First-principles data

Task: estimate the r2SCAN+D3(BJ)-ATM result for ordered AgCl0.75Br0.25 (space group I-42m).
Answer: theoretical min. direct gap 1.598 eV

Task: estimate the SevenNet-l3i5 (machine-learned potential) result for CdGdPtGe2 (space group I-4m2).
Answer: bulk modulus K 96 GPa

Measurements on Ga2Te5 (I4/m) find a smallest direct gap of 1.36 eV (film, optical absorption corrected for scattering).
Q: What does LDA give for Ga2Te5 (space group I4/m)?
A: The theoretical min. direct gap is 0.690 eV.

Task: estimate the GGA-PBEsol result for NiW3B4 (space group Cm) (remark: doubtful: the cell and its end members may not have kept one structure).
Answer: ΔH_mix relative to WB (Cmcm) and NiB (Cmcm) 70.33 meV/atom

Task: estimate the vdW-DF result for KLiGeCl6 (space group F-43m).
Answer: theoretical band-gap energy 1.27 eV

Task: estimate the HSE result for MgHg2Pb2S5 (space group Imm2).
Answer: theoretical min. direct gap 1.535 eV

Q: What does GGA-PBEsol give for In5N2PAs2 (space group R3m) (+0.8% biaxial strain in the (0001) plane)?
A: The mean atomic volume is 22.3 A^3/atom.

Q: What does r²SCAN give for ScHfMo4 (space group F-43m)?
A: The cell parameter a is 7.554 Å, the crystallographic density Dx is 9.356 g/cc and the mean nearest-neighbour distance is 2.822 Å.

Task: estimate the r2SCAN+D3(BJ) result for ordered AgIn0.5Ga0.5Se0.5Te1.5 (space group P1) (at 2 GPa).
Answer: theoretical band-gap energy 0.73 eV

Task: estimate the r²SCAN result for ordered SrLuCuSe0.5S2.5 (space group Cm).
Answer: formation energy from the elements -1.92 eV per atom

Task: estimate the GGA-PBEsol result for spinel CdAl2O4 (+4.5% shear strain between [110] and [001]).
Answer: static dielectric constant κ 9.7

Q: What does HSE give for Mo3S4Se2 (space group P3m1) (on the lattice of Zr3S4Se2)?
A: The largest on-site spin moment is 1.870 μB.

Task: estimate the LDA result for K2CdF6 (space group Fm-3m) (remark: doubtful: a missing or small moment may come from starting with too little spin, or none).
Answer: theoretical band-gap energy 0.00 eV

Task: estimate the LDA result for CoCuGa2 (space group I-4m2).
Answer: mean atomic volume 11.9 A^3/atom

Task: estimate the GGA-PBEsol result for KLi2AsS4 (space group I-42m).
Answer: mean atomic volume 21.8 A^3/atom

Q: What does HSE give for ordered Mg0.4Cd0.6Se (space group R-3m) (+3.6% shear strain between [1-100] and [11-20])?
A: The lowest optical-branch frequency at the BZ center (negative for an imaginary mode) is 34.52 1/cm.